Computed values

compound	space group	case	functional	result	measured
α-MoTe2	-	+1.5% isotropic strain within the (0001) plane	rev-vdW-DF2	unit-cell edge length a 3.587 angstrom; unit-cell parameter c 13.95 angstrom; D_calc 7.500 g cm⁻³; average distance from each atom to its closest neighbor 2.742 angstrom; smallest first-neighbour distance of molybdenum 2.742 angstrom; maximum distance from Mo to its first-shell neighbors 2.742 angstrom	unstrained MoTe2 (2H, P63/mmc): a = 3.519, c = 13.964 Å (slightly Te-deficient, MoTe2-x with x 0.01 to 0.1); unstrained MoTe2 (P63/mmc): density = 7.7 g/cm³
Mo3SSe4Te	Cm	-	PBE+D3(BJ)	unit-cell edge length a 12.96 angstrom; lattice parameter b 3.298 angstrom; unit-cell parameter c 9.971 angstrom; D_calc 7.005 g cm⁻³; average distance from each atom to its closest neighbor 2.504 angstrom; conventional unit-cell parameter β 121.9 °	-
intermetallic TiTa2NbCo8	P3m1	-	PBEsol	unit-cell edge length a 4.693 angstrom; unit-cell parameter c 7.622 angstrom; D_calc 11.13 g cm⁻³; average distance from each atom to its closest neighbor 2.458 angstrom	-
hafnium titanium niobium nitride (Hf3Ti2NbN6)	Amm2	-	PBEsol	unit-cell edge length a 4.406 angstrom; lattice parameter b 4.407 angstrom; unit-cell parameter c 13.23 angstrom; D_calc 10.45 g cm⁻³; average distance from each atom to its closest neighbor 2.146 angstrom; smallest first-neighbour distance of titanium 2.140 angstrom	-
LiGeTaO5	C2/c	-	PBEsol	unit-cell edge length a 7.609 angstrom; lattice parameter b 8.121 angstrom; unit-cell parameter c 7.505 angstrom; D_calc 5.608 g cm⁻³; average distance from each atom to its closest neighbor 1.829 angstrom; conventional unit-cell parameter β 119.6 °	a = 7.589, b = 8.13, c = 7.509 Å (diffraction structure determination, on the paper's own axes)
WMo3C4	P63/mmc	-2.4% biaxial strain in the (0001) plane	r2SCAN	unit-cell edge length a 5.693 angstrom; unit-cell parameter c 5.779 angstrom; D_calc 10.64 g cm⁻³; average distance from each atom to its closest neighbor 2.186 angstrom; smallest first-neighbour distance of tungsten 2.183 angstrom; maximum distance from W to its first-shell neighbors 2.183 angstrom	-
zirconium tungsten oxide (ZrWO5)	I4mm	-	LDA	unit-cell edge length a 5.228 angstrom; unit-cell parameter c 9.618 angstrom; D_calc 4.486 g cm⁻³; average distance from each atom to its closest neighbor 1.846 angstrom	-
PtAgCuAl	Pmmm	-1% biaxial strain in the (001) plane	PBEsol	unit-cell edge length a 3.542 angstrom; lattice parameter b 3.832 angstrom; unit-cell parameter c 4.138 angstrom; D_calc 11.63 g cm⁻³; average distance from each atom to its closest neighbor 2.609 angstrom; smallest first-neighbour distance of silver 2.609 angstrom	-
Hf2CN	R-3m	-	LDA	unit-cell edge length a 3.201 angstrom; unit-cell parameter c 15.68 angstrom; D_calc 13.71 g cm⁻³; average distance from each atom to its closest neighbor 2.259 angstrom; smallest first-neighbour distance of carbon 2.255 angstrom; maximum distance from C to its first-shell neighbors 2.255 angstrom	-
ordered Hf0.5Zr1.5CN	Cm	-1.5% isotropic strain within the (100) plane	PBE	unit-cell edge length a 10.98 angstrom; lattice parameter b 3.231 angstrom; unit-cell parameter c 5.597 angstrom; D_calc 8.555 g cm⁻³; average distance from each atom to its closest neighbor 2.289 angstrom; smallest first-neighbour distance of zirconium 2.292 angstrom	-
Hf5CN4	R-3m	-	PBEsol	unit-cell edge length a 3.201 angstrom; unit-cell parameter c 39.08 angstrom; D_calc 13.80 g cm⁻³; average distance from each atom to its closest neighbor 2.251 angstrom; smallest first-neighbour distance of carbon 2.257 angstrom; maximum distance from C to its first-shell neighbors 2.257 angstrom	-
ordered TiVSi1.5Ge0.5	Pmmm	-	r2SCAN	unit-cell edge length a 3.459 angstrom; lattice parameter b 4.325 angstrom; unit-cell parameter c 7.477 angstrom; D_calc 5.263 g cm⁻³; average distance from each atom to its closest neighbor 2.537 angstrom	-